r2SCAN+rVV10 gives FeNiSi (space group P6<sub>3</sub>/mmc) a net moment of 0.00 μB per atom.
r2SCAN+U gives RbFeF<sub>5</sub> (space group Cm) (remark: the magnetic order is undecided) a net moment of 0.57 μB per atom.
r2SCAN meta-GGA predicts that thallium monosulfide (space group Pna2<sub>1</sub>) has a net moment of 0.00 μB per atom.
DFT (PBE) gives VMoN<sub>2</sub> (space group P6<sub>3</sub>/mmc) a net moment of 0.00 μB per atom.
r2SCAN meta-GGA predicts that K3RuO4 (space group P-1) has a net moment of 0.00 μB per atom.
r2SCAN meta-GGA predicts that Li5Ni2H13 (space group P4/mmm) has a net moment of 0.00 μB per atom.
When GdCrO4 (I41/amd) is measured, the saturation moment per atom is 1.312 μB (powder, 4 K, SQUID magnetometry at 9 T). r2SCAN+U predicts that scheelite-type gadolinium chromate(V) (remark: the magnetic order is undecided) has a net moment of 1.33 μB per atom.
r2SCAN meta-GGA predicts that Li2OsIr3 (space group P63/mmc) has a net moment of 0.00 μB per atom.
r2SCAN meta-GGA predicts that Pa2Mo2O11 (space group R-3m) has a net moment of 0.00 μB per atom.
r2SCAN+rVV10 predicts that K2Pt5Cl12 (space group P-1) has a net moment of 0.00 μB per atom.
r2SCAN meta-GGA predicts that copper germanium selenide (space group P1) has a net moment of 0.00 μB per atom.
r2SCAN meta-GGA gives Mo<sub>5</sub>O<sub>2</sub>F<sub>13</sub> (space group Cmmm) a net moment of 0.00 μB per atom.
DFT (PBE) predicts that CaAl<sub>2</sub>C<sub>2</sub> (space group P-3m1) has a net moment of 0.00 μB per atom.
r2SCAN+rVV10 gives FeSbO<sub>3</sub> (space group R-3) a net moment of 0.00 μB per atom.
r2SCAN+U gives CsFeTiO<sub>4</sub> (space group P6<sub>3</sub>) a net moment of 0.00 μB per atom.
r2SCAN meta-GGA predicts that monoclinic Sr2LaRuO6 (strontium lanthanum ruthenium oxide) (space group P2_1) has a net moment of 0.00 μB per atom.